Q: What does EAM (force field) give for AgCuAl (P-3m1)?
A: The average volume per atom is 15.6 Å^3/atom.

Q: What does optB88-vdW give for silicon dioxide (P6322)?
A: The average volume per atom is 15.4 Å^3/atom.
In experiments on SiO2 (P3121), the volume is 12.62 Å³/atom (diffraction).

Task: estimate the LDA result for ordered Ga0.25Al0.75P0.25As0.75 (Pmm2).
Answer: average volume per atom 21.9 Å^3/atom

Q: What does HSE06 give for tetragonal diiron boride?
A: The average volume per atom is 9.5 Å^3/atom.
Experiment gives Fe2B (I4/mcm) a volume of 9.24 Å³/atom (diffraction).

Task: estimate the r2SCAN result for SiGe (P-4m2).
Answer: average volume per atom 21.4 Å^3/atom

Task: estimate the r2SCAN+rVV10 result for α-Bi2SeO5 (+4.5% (001) biaxial strain).
Answer: average volume per atom 16.8 Å^3/atom
In experiments on unstrained Bi2SeO5 (Aem2), the volume is 15.91 Å³/atom (293 K, diffraction).

Task: estimate the r2SCAN result for Ir6PbGe5 (R32).
Answer: average volume per atom 16.4 Å^3/atom

Q: What does BEEF-vdW give for VCrRu2 (P4/mmm)?
A: The average volume per atom is 13.6 Å^3/atom.

Q: What does PBEsol give for Pt2Pd2CoNi3 (C2/m)?
A: The average volume per atom is 12.8 Å^3/atom.

Q: What does r2SCAN give for CsRbThSnS4 (P2/m)?
A: The average volume per atom is 30.8 Å^3/atom.

Q: What does r2SCAN give for MgMoN2 (P63/mmc)?
A: The average volume per atom is 9.6 Å^3/atom.
Experiment gives it a volume of 9.68 Å³/atom (298 K, diffraction).

Q: What does PBEsol give for ordered ZnS0.5Se0.5 (P-4m2)?
A: The average volume per atom is 20.7 Å^3/atom.